Computed values

We ran DFT-PBE on monoclinic Bi2TiWO8 in C2 (+2.4% uniaxial strain along [010]) and found that its harmonic average of the effective mass of holes over crystal directions is 0.765 m₀, its energy difference ΔE with respect to the unstrained lattice is 1.364 meV per atom and its uniaxial stress σ (positive in tension) is 1.585 GPa.

When monoclinic ordered LiTa0.5Nb0.5O3 in C2/m is calculated with DFT-PBE (remark: doubtful), the average electron effective mass is 3.94 m₀.

Experiment gives unstrained Ti (P63/mmc) a volume of 17.66 Å³/atom (diffraction). We ran DFT-r2SCAN on Ti in P6/mmm (+1% biaxial strain in the (10-10) plane) and found that its volume per atom is 17.2 Å³/atom.

Experiment gives FeO (Fm-3m) an ordered moment of 4.03 μB (for Fe, for the composition Fe₀.₉₉O, at 8 K, by neutron diffraction, on a powder). We ran DFT-r2SCAN on FeO in Fm-3m (started as rocksalt) and found that its near-Fermi-level density of states (DOS, window half-width ≈ 0.2 eV) is 0.638 states/eV per atom, its spin polarization near the Fermi level is -99.63 % and its maximum local spin moment is 3.684 Bohr magnetons.

We ran PBE+U on hexagonal Gd3Co11Si4 in P6/mmm and found that its volume per atom is 13.9 Å³/atom.

When triclinic Se5S in P1 (+2% uniaxial strain along [001]) is calculated with GW (G0W0@PBE), the calculated VBM–CBM gap is 1.77 eV.

We ran PET-OMat-S (machine-learned potential) on orthorhombic LuCu6Al6 in Immm (-0.8% biaxial strain in the (001) plane) and found that its energy difference ΔE with respect to the unstrained lattice is 1.355 meV per atom and its mean in-plane normal stress in the tension-positive convention is -1.913 GPa.

In experiments on unstrained CaTiO3 (perovskite, Pnma), the density is 4 g/cm³ (approximate). In experiments on unstrained CaTiO3 (tetragonal, I4/mcm), a = 5.498, c = 7.783 Å (high-temperature phase, between 1498 and 1634 K). We ran DFT-PBE on tetragonal CaTiO3 (+1% biaxial strain in the (001) plane) and found that its a-axis lattice constant is 5.463 Å, its unit-cell parameter c is 7.780 Å, its mass per unit volume is 3.888 g cm⁻³, its average nearest-neighbour interatomic distance is 2.061 Å, its shortest Ca nearest-neighbour distance is 2.452 Å and its maximum first-shell Ca–neighbour separation r_max is 2.732 Å.